DFT results

Rb2InScS4 in P2/m by DFT (LDA) (remark: doubtful: it includes the strain energy of another functional's geometry) → E_f -1.43 eV per atom
Ni8Sn in I4/mmm, +3% biaxial strain in the (001) plane, other dimensions held by DFT-PBEsol (remark: without LO-TO splitting) → highest Γ-point phonon frequency 244 cm⁻¹
α-KrF2 in I4/mmm, at 8 GPa by rVV10 → lowest optical-branch frequency at the BZ center (negative for an imaginary mode) 223.4 cm⁻¹
Au2CdSiSe3Te in Cm by DFT-r2SCAN → hole eff. mass (directional harmonic avg.) 0.471 m0
Sr2Mg3O5 in Immm, under uniaxial strain of +1.6% in the [001] direction by rigid-ion Morse (force field) → elastic strain energy 1.594 meV atom⁻¹, axial stress under uniaxial loading (tensile positive) 2.408 GPa
full-Heusler CrCo2Al, (001) plane strained biaxially by +1% by PET-OMat-S (machine-learned potential) → elastic strain energy 1.742 meV atom⁻¹, average in-plane normal stress (+ tensile, − compressive) 2.443 GPa
MgLaAuGe2 in I-4m2 by r²SCAN-L → E_f -0.63 eV per atom
SnI2 (tin(II) iodide) in P3m1 by optB86b-vdW → calculated Eg 1.71 eV [measured: SnI2 (C2/m): optical gap = 2.57 eV (the direct exciton band, at 13 K, by polarised reflectivity, on a single crystal)]
KIrTe2 in P-3m1 by DFT-HSE06 → calculated Eg 1.56 eV
Rb3TeH in Pm-3m by DD-RSH-CAM → calculated minimum vertical band gap 4.429 eV
Ba2LaFeO6 in Fm-3m by BLYP (remark: not the ground state) → max. atomic spin moment ms 2.443 μB
Pd3Co2CuIn6 in R-3 by SevenNet-l3i5 (machine-learned potential) → compression modulus 83 GPa